crystal, symmetry, case, method, remark, highest-frequency Γ mode without LO–TO splitting [cm^-1], experiment
CsRbSrS2O8, "R3m, No. 160", -, r²SCAN, without LO-TO splitting, 1161, -
ordered CuGaSe0.5S0.5Te, "C2, No. 5", -, r²SCAN, without LO-TO splitting, 301, -
ordered In0.25Ga0.5Al0.25Sb, "P-42m, No. 111", "biaxial ε_∥ = +1%, (001) plane", PBEsol, without LO-TO splitting, 301, -
Ti4PtAg, "Cmmm, No. 65", -, r²SCAN, without LO-TO splitting, 311, -
ordered In0.8Al0.2As0.8Sb0.2, "R3m, No. 160", applied [1-100]–[11-20] shear of +1.5%, PET-MAD-S 1.6+D3(BJ) (machine-learned potential), without LO-TO splitting, 360, -
HgSc2Se4, P-42m, -, r²SCAN, without LO-TO splitting, 284, -
NbOs3, "Pm-3m, No. 221", -, HSE06, without LO-TO splitting, 191, -
In2Ga2P3Sb, Cmm2, -, PBEsol, without LO-TO splitting, 320, -
ordered Sn0.8Ge0.2Se, "R-3m, No. 166", -, r²SCAN, without LO-TO splitting, 165, -
ordered In0.4Ga0.4Al0.2As, "Imm2, No. 44", cell parameters taken from In2Ga2AlSb5, PET-OMAD-S (machine-learned potential), without LO-TO splitting, 266, -
Cu2MnTiS2Se2, "Fmm2, No. 42", -, PBEsol, not the ground state; without LO-TO splitting, 396, -
ordered In0.25Ga0.75As0.5Sb0.5, "R3m, No. 160", -, PBEsol, without LO-TO splitting, 249, -
TiMnCoSn, "F-43m, No. 216", -, r²SCAN, without LO-TO splitting, 275, -
ZrS, "I4_1md, No. 109", -, BLYP, without LO-TO splitting, 318, -
LaYZn2In2, "P-3m1, No. 164", -, PET-OMAD-S (machine-learned potential), without LO-TO splitting, 184, -
InB4N3P2, "Imm2, No. 44", -, PET-MAD-S 1.6 (machine-learned potential), without LO-TO splitting, 1000, -
Sc3HfZr2Ni6, "C2/m, No. 12", "biaxial ε_∥ = +1%, (001) plane", PET-MAD-S 1.6 (machine-learned potential), without LO-TO splitting, 228, -
Ti4TaCu3, "P4/mmm, No. 123", -, r²SCAN, without LO-TO splitting, 234, -
Ag2CdSiS3Te, "Cm, No. 8", -, r²SCAN, without LO-TO splitting, 499, -
ordered Cd0.25Hg0.25Zn0.5Se, "Cm, No. 8", uniaxially strained by -2% along [100], PET-MAD-S 1.6+D3(BJ) (machine-learned potential), without LO-TO splitting, 213, -
ZrNi5, Cmmm, -, PET-OMat-S (machine-learned potential), without LO-TO splitting, 254, -
Y6C3Se2S, C2/m, -, MACE-MPA-0 (machine-learned potential), without LO-TO splitting, 410, -
YZrP2, "R-3m, No. 166", -, PBEsol, without LO-TO splitting, 345, -
GeH2, "P4_32_12, No. 96", -, rVV10, without LO-TO splitting, 1621, -
CdZn2In2O6, "R3m, No. 160", -, MACE-MPA-0 (machine-learned potential), without LO-TO splitting, 624, -
Ti4RhCu3, P4mm, -, MACE-MPA-0 (machine-learned potential), without LO-TO splitting, 278, -
CoPt, "R-3m, No. 166", cell parameters taken from RhPt, PET-OMat-S (machine-learned potential), without LO-TO splitting, 207, -
Tl2SrPb2Se4, "C2/m, No. 12", cell parameters taken from Cs2SrPb2Se4, PBEsol, without LO-TO splitting, 163, -
K2InBr5, "C2, No. 5", -, CAM-B3LYP+SOC, without LO-TO splitting, 217, -
AlP, "P4_2/mnm, No. 136", -, r²SCAN, without LO-TO splitting, 467, -
P, P2/m, +1% uniaxial strain along [010], HSE06+D3(BJ), without LO-TO splitting, 491, "unstrained P (orthorhombic A17 black phosphorus, Cmce): highest zone-centre phonon 467 cm⁻¹ (Raman)"
InAl2P2Sb, "Imm2, No. 44", -, PBEsol, without LO-TO splitting, 424, -